LaNi9Si4 (I4/mcm): calculated and measured properties

Lattice constant a
- measured: 7.872 Å (diffraction)
- calculated, PBE: 7.85 Å

Volume
- measured: 12.71 Å³/atom (diffraction)
- calculated, PBE: 12.58 Å³/atom
- calculated, PBEsol: 12.21 Å³/atom
- calculated, r2SCAN: 12.33 Å³/atom

Lattice constant c
- measured: 11.481 Å (diffraction)
- measured: 11.467 Å (polycrystal, X-ray powder diffraction)
- calculated, PBE: 11.44 Å

Band gap
- measured: 0 eV (a metal, no gap)
- calculated, PBEsol: 0.00 eV
- calculated, r2SCAN: 0.00 eV

Debye temperature
- measured: 400 K (tetragonal ordered variant of NaZn13 type, calorimetric, relaxation calorimetry)
- calculated, r2SCAN: 442 K